First-principles data

1. ordered NbAs0.25P0.75 (P1): GGA-PBE calculated band gap 0.00 eV
2. β-InSe, nanosheet, layer count 2: PET-OMAD-S+D3(BJ) (machine-learned potential) cleavage energy E_cl 0.50 J/m^2
3. Y2GeI2 (C2/m): PBEsol0 calculated band gap 1.17 eV
4. 1T-PtSSe, nanosheet, layer count 1: r2SCAN meta-GGA (remark: doubtful) electron affinity χ 4.89 eV
5. SrCu2O2 (I4_1/amd): PBEsol0 calculated maximum bandgap in the neighbourhood of the Fermi energy 3.963 eV, calculated occupied-unoccupied gap 3.963 eV [observed: band gap = 3.3 eV]
6. W2MoS6, Mo_W^{0} (site 1 of 2) in a sheet, calculated in a cell of 27 atoms: HSE06@PBE calculated maximum bandgap in the neighbourhood of the Fermi energy 2.424 eV, calculated occupied-unoccupied gap 2.424 eV
7. HfTi5N6 (100) (C2/m), 4.5-Å-thick slab: r2SCAN meta-GGA work function Φ 3.13 eV
8. La3ScGe3 (P-6m2): PET-OMAD-S (machine-learned potential) (remark: doubtful: it relaxed to a cell whose proportions differ from the given one's by over 8%) bulk modulus B_0 55 GPa
9. Ag2CuSn (Pmn2_1): PET-OMat-S (machine-learned potential) bulk modulus B_0 81 GPa
10. VSiC2 (P3m1), neutral Si vacancy (site 2 of 2), 32-atom cell: GGA-PBE (remark: doubtful: the average over energy may be far from the value at the Fermi level itself, and can even change the other way) density of states within about 0.4 eV of the Fermi energy 0.467 states/eV per atom
11. ordered NiSi0.5Ge0.5 (010) (Pmc2_1), 17.0-Å-thick slab: r2SCAN meta-GGA density of states within about 0.2 eV of the Fermi energy 0.403 states/eV per atom
12. 4H-SiC: HSE06@PBE calculated band gap 3.19 eV [observed: band gap = 3.3 eV (4H, indirect)]
13. CdSnAs2 (R-3m), As_Sn^{0}, 28-atom simulation cell, with respect to the elemental phases: GGA-PBEsol formation energy E_f 0.48 eV
14. Ge2Y2Te5 (P-3m1), Y_i^{0}, calculated in a cell of 36 atoms: rev-vdW-DF2 calculated occupied-unoccupied gap 0.000 eV
15. GeSb2Te4, sheet: r2SCAN meta-GGA (remark: doubtful) ionization energy 4.66 eV
16. WMoCuAl5 (P4/mmm), Mo_Cu^{0}, calculated in a cell of 32 atoms: GGA-PBE avg. 1NN radial relaxation around the defect (+ outward, − inward) 0.022 angstrom, max. displacement of host atoms 0.061 angstrom
17. HfNCl (Pmmn), sheet, 1 layer: PET-OMat-S+D3(BJ) (machine-learned potential) cleavage energy E_cl 0.25 J/m^2
18. 3R-TaS2 (R3m), sheet, 2 layers: DFT-LDA work function Φ 6.21 eV [observed: TaS2 (P63/mmc): work function = 5.6 eV]
19. BaAl2Si2 (Pnma): GGA-PBE enthalpy of formation -0.31 eV atom⁻¹
20. SnSi5Ge6 (Pm), Ga_Si (site 4 of 5), 1 out of 10: GGA-PBEsol (remark: doubtful: it includes the strain energy of another functional's geometry) substitutional energy 0.07 eV
21. HfZrTaSe6 (Cm), nanosheet, layer count 2: PBE+D3(BJ) density of states within about 0.2 eV of the Fermi energy 0.322 states/eV per atom
22. FeSb2 (001) (Pnnm), 7.8-Å-thick slab: GGA-PBEsol (remark: doubtful) work function Φ 4.36 eV
23. ordered InP0.5Sb0.5 (R3m), V_Sb^{0} (site 1 of 2), calculated in a cell of 32 atoms: GGA-PBEsol (remark: doubtful: the moment doesn't fit the electron count, so bands are partly filled on this k-mesh) net spin magnetisation per cell 0.527 μ_B, max. atomic spin moment m_s 0.047 μ_B
24. TaWS4 (Cm): r2SCAN+rVV10 enthalpy of formation -1.12 eV atom⁻¹
25. B2NP (R3m), (11-20) surface, 8.7 Å film: GGA-PBE ionization energy 4.70 eV
26. ordered Cd0.5Zn0.5SnO3 (R3), V_Sn^{0} (site 2 of 2), 40-atom simulation cell, with respect to the elemental phases: SevenNet-l3i5 (machine-learned potential) formation energy E_f 9.25 eV
27. PdPtF6 (11-20) (R-3), 13.2-Å-thick slab: GGA-PBEsol work function Φ 7.93 eV
28. TiSiO4 (C2), Nb substituting for Ti, 1 in 6: GGA-PBEsol (remark: doubtful) max. atomic spin moment m_s 0.246 μ_B
29. ordered In0.5Al0.5P0.5As0.5 (P3m1), V_In^{0}, 36-atom simulation cell, with respect to the elemental phases: optB86b-vdW (remark: doubtful: it includes the strain energy of another functional's geometry) formation energy E_f 2.46 eV
30. NiRhCuAl (110) (Pmm2), 6.4-Å-thick slab: GGA-PBE density of states within about 0.2 eV of the Fermi energy 0.870 states/eV per atom
31. ScInAlN3 (Imm2): PET-OMAD-S (machine-learned potential) cell volume per atom 10.7 A^3/atom
32. YTiSi (100) (P4/nmm), 10.1-Å-thick slab: GGA-PBE specific surface energy 1.58 J/m^2